How well do first-principles methods describe KCuPO4 (P21)?

Volume: experiment: 14.19 Å³/atom (diffraction) | calculated: r2SCAN 14.08 Å³/atom; r2SCAN+U 14.12 Å³/atom